DFT results

| crystal | symmetry | system | method | remark | result | lab value |
|---|---|---|---|---|---|---|
| HgP2 | Pna21 | - | HSE06 | - | lattice constant a 9.858 Å; lattice constant b 5.433 Å; lattice constant c 5.161 Å | - |
| tetragonal In10Sn4Bi intermetallic | I4/m, tetragonal | In-site Si (Si_In) (8-fold site), 1 in 20 | r²SCAN | - | lattice constant a 11.87 Å; lattice constant c 6.534 Å; mean distance from the doped site to its 8 nearest neighbours 3.166 Å; change in volume per atom -0.832 % | - |
| monoclinic Ba2VO4 (barium vanadium oxide) | P2_1/c, monoclinic | - | r²SCAN | - | lattice constant a 6.124 Å; lattice constant b 7.689 Å; lattice constant c 11.64 Å; β of the conventional cell 118.0 ° | a = 6.019 Å (powder, Guinier XRD, on the paper's own axes) |
| monoclinic ordered Ga0.25Al0.75N | Cc, monoclinic | N-site As (As_N) (site 4 of 4), 1 in 16 | r²SCAN | - | lattice constant a 10.96 Å; lattice constant b 6.341 Å; lattice constant c 5.496 Å; mean distance from the doped site to its 4 nearest neighbours 2.211 Å; change in volume per atom 5.545 % | - |
| triclinic Cu2C3S3 | P-1, triclinic | Cu-site Zn (Zn_Cu) (site 3 of 3), 1 in 8 | r²SCAN | - | lattice constant a 3.937 Å; lattice constant b 8.194 Å; lattice constant c 8.314 Å; mean distance from the doped site to its 3 nearest neighbours 2.380 Å; change in volume per atom 1.097 % | - |
| triclinic MnAuO3 (manganese gold oxide) | P-1, triclinic | O-site H (H_O) (next to 1 Au and 2 Mn), 1 in 18 | HSE06 | not the ground state | lattice constant a 4.434 Å; lattice constant b 6.019 Å; lattice constant c 5.051 Å; change in volume per atom 1.376 % | - |
| monoclinic La2AgGa10 intermetallic | C2/m, monoclinic | Ga-site In (In_Ga) (site 1 of 4), 1 in 40 | r²SCAN | - | lattice constant a 6.405 Å; lattice constant b 6.385 Å; lattice constant c 13.22 Å; mean distance from the doped site to its 4 nearest neighbours 2.725 Å; change in volume per atom 0.822 % | - |
| Cr3Co | Cmcm | - | PBEsol | doubtful | lattice constant a 5.591 Å; lattice constant b 7.983 Å; lattice constant c 3.983 Å; density 8.031 g/cm³; mean distance to the nearest neighbour 2.420 Å; shortest distance between two atoms 2.419 Å | - |
| rhombohedral InGa4Al2As7 (indium gallium aluminum arsenide) | R3m, rhombohedral | - | r²SCAN | - | lattice constant a 4.054 Å; lattice constant c 69.60 Å | - |
| orthorhombic ZrIrP (zirconium iridium phosphide) | Pnma, orthorhombic | P-site B (B_P), 1 in 8 | r²SCAN | - | lattice constant a 6.508 Å; lattice constant b 3.811 Å; lattice constant c 7.345 Å; mean distance from the doped site to its 9 nearest neighbours 2.540 Å; change in volume per atom -1.272 % | - |
| GeSe2 | C2/m | P substituting for Se, 1 in 24 | r2SCAN+D3(BJ) | - | lattice constant a 11.03 Å; lattice constant b 6.130 Å; lattice constant c 6.191 Å; mean distance from the doped site to its 2 nearest neighbours 2.325 Å; change in volume per atom -0.780 % | - |
| cubic NaLuRuH6 (sodium lutetium ruthenium hydride) | F-43m, cubic | - | r²SCAN | - | lattice constant a 6.890 Å | - |
| VMo4Si10 | I4/mmm | Sb substituting for Si (site 5 of 5), 5% Sb | r²SCAN | - | lattice constant a 3.209 Å; lattice constant c 39.41 Å; mean distance from the doped site to its 10 nearest neighbours 2.715 Å; change in volume per atom 2.489 % | - |
| ThSi2-type YSi2 | - | Y-site Hf (Hf_Y), 1 in 10 | r²SCAN | - | lattice constant a 3.903 Å; lattice constant c 14.88 Å; mean distance from the doped site to its 12 nearest neighbours 3.004 Å; change in volume per atom -1.459 % | - |
| trigonal ZnS (zinc sulfide) | P3m1, trigonal | Zn-site Be (Be_Zn) (site 5 of 8), 1 in 24 | HSE06 | - | lattice constant a 3.818 Å; lattice constant c 24.98 Å; mean distance from the doped site to its 4 nearest neighbours 2.160 Å; change in volume per atom -1.313 % | - |
| orthorhombic Ba5Pt2In intermetallic | Fmmm, orthorhombic | In-site Zn (Zn_In), 1 in 4 | PBEsol | - | lattice constant a 11.95 Å; lattice constant b 11.97 Å; lattice constant c 15.75 Å; mean distance from the doped site to its 10 nearest neighbours 3.698 Å; change in volume per atom -0.627 % | - |